Calculated properties

Task: estimate the r2SCAN meta-GGA result for the (11-20) face of rhombohedral ordered Sc0.5In0.5N [R-3m] (t_film = 6.5 Å).
Answer: calculated band gap 0.32 eV

Task: estimate the DFT-LDA result for B_P in a sheet of Ti2Te2P (25% B substitution).
Answer: density of states within about 0.4 eV of the Fermi level 0.548 states/eV per atom

Task: estimate the r2SCAN+D4 result for a two-dimensional (2D) nanosheet of rhombohedral indium monoselenide [R3m] (2-layer stack).
Answer: electron affinity 4.43 eV
Measurements on InSe (layered, R3m) find an electron affinity of 4.45 eV (few layers).

Task: estimate the optB88-vdW result for F_O (site 2 of 4) in orthorhombic Ba2SrHf3O9 [Cmmm] (11.1% F substitution).
Answer: calculated widest gap near the Fermi level 3.600 eV and calculated gap between filled and empty levels 0.000 eV